Computed values

Task: estimate the vdW-DF-cx result for Ga₂NP [No. 187] (remark: doubtful).
Answer: DOS within ~0.2 eV of E_F 0.085 states/eV per atom

Task: estimate the SevenNet-l3i5 (machine-learned potential) result for GeTaCSn [No. 156] (remark: doubtful: it relaxed to a cell whose proportions differ from the given one's by over 8%).
Answer: formation energy 0.39 eV per atom

Experimentally, MnSn2 (I4/mcm) has a volume of 19.94 Å³/atom (157 K, diffraction).
Q: What does GGA-PBE give for MnSn2 [I4/mcm]?
A: The atomic volume is 19.9 A^3/atom.

Task: estimate the EAM (force field) result for Co2Ni2Cu [R-3m].
Answer: atomic volume 11.2 A^3/atom

Task: estimate the PET-OMAD-S (machine-learned potential) result for NbWMo₅ [No. 42] (+0.8% [001] uniaxial strain).
Answer: strain-induced change in total energy 0.725 meV per atom and uniaxial stress (+ tensile, − compressive) 1.794 GPa

Task: estimate the GGA-PBE result for KSbN₂O₈ [No. 148] (+1.5% biaxial strain parallel to (0001)).
Answer: a-axis length 4.680 Å, lattice parameter c 23.72 Å, density 3.508 g/cm³, average nearest-neighbor distance 1.557 Å, minimum first-shell coordination distance d_min of N 1.241 Å and maximum distance from N to its first-shell neighbors 1.241 Å

Task: estimate the SevenNet-0 (machine-learned potential) result for InAlPSb [R3m].
Answer: atomic volume 28.4 A^3/atom

Q: What does GGA-PBEsol give for Cd3Mg4O7 [Imm2] (+0.5% uniaxial strain along [010])?
A: The theoretical direct band gap is 1.177 eV.

Q: What does PBE+D3(BJ) give for Fe4STe3 [Amm2]?
A: The net magnetization is 0.91 μ_B/atom.

Task: estimate the RPBE result for CoNiSi [Amm2] (on the lattice of PtNiSi).
Answer: theoretical band gap 0.00 eV

Q: What does r2SCAN+SOC give for LaGaGe [I41md]?
A: The formation energy is -0.85 eV per atom.

When NiAl2O4 (Fd-3m) is measured, a = 8.018 Å (powder X-ray diffraction) and the density is 4.45 g/cm³ (293 K).
Q: What does GGA-PBEsol give for NiAl₂O₄ [No. 227]?
A: The a-axis length is 8.071 Å, the density is 4.464 g/cm³, the average nearest-neighbor distance is 1.917 Å, the minimum first-shell coordination distance d_min of O is 1.913 Å and the maximum distance from O to its first-shell neighbors is 1.939 Å.

Q: What does GFN1-xTB (tight binding) give for SiGe [No. 156]?
A: The lowest zone-center optical phonon frequency (negative if imaginary) is 38.70 1/cm.

Q: What does revPBE give for MnFe₂Pt₂Ni₇ [No. 47]?
A: The net magnetization is 1.22 μ_B/atom.

Task: estimate the GGA-PBE result for LaGdV2O6 [P4/mmm] (at 4 GPa) (remark: not the ground state).
Answer: largest single-site spin moment (m_max) 6.668 Bohr magnetons

Q: What does GGA-PBEsol give for RbCuTiN₂ [No. 115] (-1.6% biaxial strain parallel to (110))?
A: The theoretical direct band gap is 1.267 eV.